Calculated properties

1. magnesium cadmium sulfide (Mg2CdS3) (space group No. 36): r2SCAN meta-GGA cell volume per atom 23.5 Å³/atom
2. Sr16Ti6IrTaO32 (space group No. 10): r2SCANh E_form -3.23 eV per atom
3. La2LuAlSi2O10 (space group P-1): r2SCAN meta-GGA net spin moment 0.00 μB/atom
4. scandium rhodium oxide (Sc7RhO12) (space group No. 15), (1 1 1) face: r2SCAN meta-GGA adsorption energy of the undissociated H2 molecule with the r²SCAN meta-GGA -0.70 eV
5. Pb2MnO4 (space group P42/mbc): r2SCAN+U area-averaged γ of the equilibrium crystal shape (ECS) 0.44 J/m2, area fraction of the dominant facet family in the Wulff shape 38 %, ECS flatness 1, elongation of the equilibrium crystal shape 2.03, Wulff shape sphericity Ψ 0.89, E_form (5 nm NP) -1.501 eV per atom
6. BaAl2O(BO3)2 (space group No. 11): r2SCAN meta-GGA net spin moment 0.00 μB/atom
7. lithium tin oxide (Li2SnO3) (space group No. 70): r2SCAN meta-GGA density 5.02 g/cm^3, energy relative to the most stable decomposition products -46 meV atom⁻¹, cohesive energy Ec 4.55 eV per atom; vs lab value: Li2SnO3 (β, C2/c): density 4.98 g/cm³ (single crystal, X-ray density, X-ray diffraction)
8. copper phosphide (CuP15) (space group No. 14): the study of doping limits (r2SCAN, against HSE06's band edges) p-type doping limit above the VBM 0.60 eV, n-type Fermi-level pinning position below the conduction band edge 0.57 eV, doping limit (lesser of n-type and p-type) 0.57 eV
9. V13O16 (space group I-43m): r2SCAN meta-GGA E_form -2.48 eV per atom
10. cesium sodium arsenide (CsNa2As) (space group No. 59): r2SCAN+rVV10 E_form -0.52 eV per atom
11. NASICON Na4Zr2Si3O12: HSE06 hybrid DFT theoretical band-gap energy 6.10 eV
12. lithium scandium carbide (LiScC) (space group No. 216), (1 1 0) face: r2SCAN meta-GGA surface formation energy 1.49 J/m2
13. lithium tantalum selenide (LiTa4Se8) (space group No. 12), no spin: r2SCAN+D4 E_form -1.03 eV per atom
14. Ra-Pt compound Ra2Pt (space group No. 164), (0001) face: r2SCAN+rVV10 surface formation energy 0.24 J/m2
15. Pb8Ti15TcO39N (space group No. 8), (1 0 0) face: r2SCAN meta-GGA (remark: may be polar) surface formation energy 0.54 J/m2
16. silver indium selenide (AgIn3Se5) (space group No. 1): r2SCAN+rVV10 E_form -0.60 eV per atom
17. Hf-Co-Ru-Al compound HfCoRu2Al2 (space group No. 164): r2SCAN meta-GGA vF (rms) 5.03 10⁵ m/s, a-axis plasma frequency 4.11 eV, plasma frequency ωp along b 4.11 eV, unscreened plasma frequency along c 3.59 eV
18. zirconium lead carbide (Zr4Pb2C3) (space group No. 166): r2SCAN meta-GGA area-averaged γ of the equilibrium crystal shape (ECS) 0.56 J/m2, area fraction of the dominant facet family in the Wulff shape 71 %, ECS flatness 5.22, elongation of the equilibrium crystal shape 1, Wulff shape sphericity Ψ 0.58, E_form (5 nm NP) -0.637 eV per atom
19. CuInTeS (space group No. 9): r2SCAN+rVV10 E_form -0.46 eV per atom
20. lutetium hafnium sulfide (Lu2Hf3S9) (space group No. 12): HSE06 hybrid DFT theoretical band gap including spin-orbit coupling 2.29 eV
21. AgIrS2 (space group P21/m): r2SCANh cell volume per atom 19.5 Å³/atom
22. beryllium tungsten nitride (Be3WN4) (space group No. 215), carriers: holes: HSE06 without spin-orbit coupling, averaged at 300 K, over all directions direction-averaged hole mass mh* from HSE06 without SOC 0.90 m₀
23. gallium selenide (GaSe) (space group No. 12): r2SCAN+rVV10 cell volume per atom 24.7 Å³/atom; vs lab value: GaSe (P63/mmc): volume 24.13 Å³/atom (diffraction)
24. SrMgTe2 (space group P21/c): HSE06 hybrid DFT theoretical band-gap energy 2.70 eV